Computed values

ordered NbSe0.5Te1.5 (No. 156) | PBE+D3(BJ) | density: 7.313 g/cm³ | mean distance to the nearest neighbour: 2.725 Å | lattice constant a: 3.565 Å | lattice constant c: 13.36 Å | mean distance from the Nb site to its 6 nearest neighbours: 2.742 Å
HfNb4C2N3 (R3m) | GGA-PBE | density of states within about 0.2 eV of the Fermi level: 0.395 states/eV per atom
ZrS2, sheet, on the lattice of TiS2 | PET-OMat-S (machine-learned potential) (remark: without LO-TO splitting) | top optical phonon: 383 cm⁻¹
TaW2MoP4 (No. 38) | MS2 | density of states within about 0.2 eV of the Fermi level: 0.371 states/eV per atom
Sr3HfSnO7 (No. 107), +2.25% biaxial strain in the (001) plane | r2SCAN meta-GGA | calculated smallest direct gap: 3.997 eV
rhombohedral GeTe, +1.6% biaxial strain in the (0001) plane, other dimensions held | GGA-PBE | calculated band gap: 0.65 eV [measured: unstrained GeTe (R3m): optical gap = 0.5 eV]
thenardite (Na2SO4) (Fddd) | r2SCAN meta-GGA | calculated band gap: 5.83 eV
CaZn2P2 (No. 164), +2% biaxial strain in the (0001) plane | SCAN | hole mass (harmonic mean over directions): 0.292 m_e | energy relative to the unstrained cell: 7.982 meV/atom | mean in-plane stress, positive in tension: 3.379 GPa
ordered GeSe0.5Te0.5 (No. 123), at 0.5 GPa | r2SCAN meta-GGA | change in volume: -0.832 %
rhombohedral BiAlO3 (R3c), +1% biaxial strain in the (0001) plane | GGA-PBEsol | strain normal to the (0001) plane: -0.446 %
ordered Hf0.5Ti0.5O2 (No. 119), +2% uniaxial strain along [001] | GGA-PBEsol | mean transverse strain: -0.613 %
In2AlP2Sb (P3m1) | PBE+D3(BJ) | volume: 26.7 Å³ per atom
Sb2Se3, sheet | HSE06 hybrid DFT | calculated band gap: 1.22 eV
AlB2N2P (No. 156) | revPBE | mean electron mass: 0.41 electron masses
Ga2AlPSb2 (No. 156), +2.25% biaxial strain in the (0001) plane | r2SCAN+rVV10 | density of states within about 0.2 eV of the Fermi level: 0.039 states/eV per atom
IrNiCu2 (No. 25) | MACE-MPA-0 (machine-learned potential) | shear modulus (Hill average): 65.79 GPa | Young's modulus (Hill average): 175.1 GPa | Poisson's ratio (Hill average): 0.331 | longitudinal speed of sound in a polycrystal: 4.540 km/s | transverse speed of sound in a polycrystal: 2.284 km/s | elastic Debye temperature: 329.1 K
MoGeSi (No. 107) | GGA-PBEsol | volume: 14.1 Å³ per atom
AuMnSb (No. 119) | GGA-PBE | density of states within about 0.4 eV of the Fermi level: 0.265 states/eV per atom | largest spin moment on one atom: 4.082 μB [measured: AuMnSb (F-43m): ordered moment = 4.2 μB (for Mn)]
GaInAs2 (C2/m) | r2SCAN meta-GGA | volume: 20.9 Å³ per atom
alpha-CsCl (Pm-3m), -0.75% biaxial strain in the (001) plane | GGA-PBEsol (remark: without LO-TO splitting) | top optical phonon: 97 cm⁻¹ [measured: CsCl (Pm-3m): highest zone-centre phonon = 101 cm⁻¹ (film, far-infrared transmission)]
MgCd3S2Se2 (No. 38), +2.4% biaxial strain in the (010) plane | SevenNet-0 (machine-learned potential) | energy relative to the unstrained cell: 7.234 meV/atom | mean in-plane stress, positive in tension: 1.795 GPa
ZrTi2Cr2N5 (R3m) | SevenNet-l3i5 (machine-learned potential) | volume: 9.7 Å³ per atom
Nd2Cr4Si5 (Ibam) | GGA-PBE | volume: 15.6 Å³ per atom
SrV2O4 (No. 36) | PBE+U | energy of formation: -2.60 eV per atom
CdSnAs2 (No. 160) | GGA-PBEsol | volume: 28.2 Å³ per atom
PtNi3GeSi3 (No. 6) | GGA-PBE (remark: doubtful: it includes the strain energy of another functional's geometry) | energy of formation: -0.48 eV per atom
AlSb (I-4m2) | PET-OMAD-S (machine-learned potential) | volume: 22.6 Å³ per atom [measured: AlSb (F-43m): volume = 28.86 Å³/atom (diffraction)]
AlB5N6 (No. 38), at 1.5 GPa | PBE+D3(BJ) | mean electron mass: 0.58 electron masses
NiCl2, sheet | DFT-LDA | electron affinity: 5.48 eV
SiO2 (No. 182), -1.2% biaxial strain in the (0001) plane | GGA-PBEsol | calculated band gap: 5.56 eV [measured: unstrained SiO2 (phase not stated): band gap = 8.95 eV]
PbAl2HfO6 (No. 123) | MS2 | calculated smallest direct gap: 3.010 eV
CrZrCN (P4/mmm), on the lattice of VZrCN | GGA-PBEsol | net moment: 0.63 μB per atom